Simulation summary

[r2SCAN] BeCu4Hf (space group R3m, No. 160): incompressibility = 161 GPa
[r2SCAN] Ga2Nd5 (space group C2/c, No. 15): mass density = 6.51 g/cm3, energy above the convex hull of competing phases = 35 meV per atom, density of states at the Fermi level = 0.82 per eV per atom
[r2SCAN] BaP2Rh5 (space group Immm, No. 71): calculated bandgap energy = 0.00 eV
[r²SCAN+U] Mn3Ni2O8 (space group Pmn21, No. 31): formation enthalpy = -1.66 eV atom⁻¹
[r²SCAN+rVV10] Li4In4Sn (space group I4/mmm): plasma frequency for light polarized along a = 5.83 eV, unscreened plasma frequency along b = 5.83 eV, plasma frequency along the c axis = 6.31 eV, intraband plasma frequency maximised over crystal directions = 6.31 eV
[evGW0] CaP2Zn2 (space group P-3m1, No. 164): calculated bandgap energy = 1.87 eV
[r²SCAN, from the Fermi surface] antiperovskite Y3TlC (space group Pm-3m): average plasma frequency = 0.59 eV
[r2SCAN] B3Co2Ta (space group Pnma, No. 62): formation enthalpy = -0.50 eV atom⁻¹
[HSE06] TaNbO4 (space group I41/a): atomic volume = 11.6 A^3/atom
[r2SCAN] NdMg4Ga2 (space group P42/mnm) (remark: 4f levels left out): calculated bandgap energy = 0.00 eV
[r²SCAN+rVV10] AgF6Hg2Sb (space group P-31m, No. 162): atomic volume = 15.6 A^3/atom
[derived from AMSET without the carriers' screening of phonons (r²SCAN's bands fitted to HSE06's, with spin-orbit coupling), and from the phonons' Boltzmann equation (r²SCAN+rVV10)] ordered ZnSe0.75S0.25 (space group R3m, No. 160): peak n-type ZT at 900 K with the lattice thermal conductivity scaled from 300 K = 0.098
[r2SCAN] L12 Al3Y: elastic shear modulus = 70 GPa, Young modulus = 165 GPa
[r2SCAN] (110)-oriented O6Pb2SbSc surface (space group C2/c, No. 15) (remark: perhaps lowered by a distortion): surface energy γ = 1.08 J/m2
[QSGW with the vertex] CaCl2-type O2Pt: E_g (QSGW with vertex corrections) = 1.88 eV, E_g^dir (QSGW + vertex) = 1.99 eV; vs measured: O2Pt (P-3m1): band gap = 1.8 eV (nanostructure, quoted from Jin et al.)
[r2SCAN] MnIrO4 (space group I41md): elastic shear modulus = 112 GPa, Young modulus = 295 GPa